DFT results

Au3Sb (space group Pm-3m)
functional: PBEsol
bulk modulus: 133 GPa

SrNiRuGe2 (space group I-4m2)
functional: PET-OMat-S (machine-learned potential)
bulk modulus: 76 GPa

BeHg3S4 (space group P-43m)
functional: PBEsol
bulk modulus: 68 GPa

dihafnium silicide (space group Pnma)
functional: PBEsol
bulk modulus: 141 GPa

Ba3FeTa2O9 (space group P-3m1)
functional: PBEsol
bulk modulus: 156 GPa

rhenium diboride (space group P63/mmc)
functional: PET-OMAD-S (machine-learned potential)
bulk modulus: 321 GPa
experiment: ReB2 (hexagonal ReB2, P63/mmc): bulk modulus = 360 GPa (synchrotron powder XRD in diamond anvil cell)

GdAlH6 (space group R-3m)
functional: r2SCAN
bulk modulus: 76 GPa

gallium vanadate (space group C2/m)
functional: CHGNet 0.3.0+D3(BJ) (machine-learned potential)
bulk modulus: 114 GPa

SrPtGa6 (space group P4/mmm)
functional: MACE-MPA-0 (machine-learned potential)
bulk modulus: 63 GPa

TaAu3 (space group P-6m2)
functional: PBEsol
bulk modulus: 181 GPa

Sr2RhZn (space group P21/m)
functional: SevenNet-l3i5 (machine-learned potential)
bulk modulus: 27 GPa

Sr2GaTe4 (space group P21/m)
functional: PET-OMAD-S (machine-learned potential)
bulk modulus: 28 GPa

Zn2PbSe4 (space group I-42m), on the lattice of Zn2SnSe4
functional: PBEsol
remark: doubtful: differences from other cells or methods may come from unequal k-meshes, smearings or other settings
bulk modulus: 33 GPa

ZrPo (space group P63/mmc)
functional: PBEsol
bulk modulus: 87 GPa

TiIrGa5 (space group P4/mmm)
functional: PET-OMat-S (machine-learned potential)
bulk modulus: 104 GPa

ScNbF8 (space group Amm2)
functional: PET-MAD-S 1.6+D3(BJ) (machine-learned potential)
bulk modulus: 44 GPa

PbBi2HfO6 (space group R3)
functional: PBEsol
remark: doubtful: the cell is unstable against strain in DFT
bulk modulus: 88 GPa

SrRhBr6 (space group R-3m)
functional: SevenNet-0 (machine-learned potential)
bulk modulus: 13 GPa

WMn4Al (space group F-43m)
functional: r2SCAN
remark: doubtful
bulk modulus: 224 GPa

Cs2HfF4Cl2 (space group C2/m)
functional: LDA
remark: doubtful: it relaxed to a cell whose proportions differ from the given one's by over 8%
bulk modulus: 21 GPa

Fe9Al3O2 (space group P-3m1)
functional: PET-OMat-S (machine-learned potential)
bulk modulus: 62 GPa

LiAuF2 (space group R-3m)
functional: PBEsol
bulk modulus: 69 GPa

SrCo2O3 (space group Cmmm)
functional: PET-OMat-S (machine-learned potential)
bulk modulus: 75 GPa

Ti4InO3 (space group P63/mmc)
functional: r2SCAN
bulk modulus: 179 GPa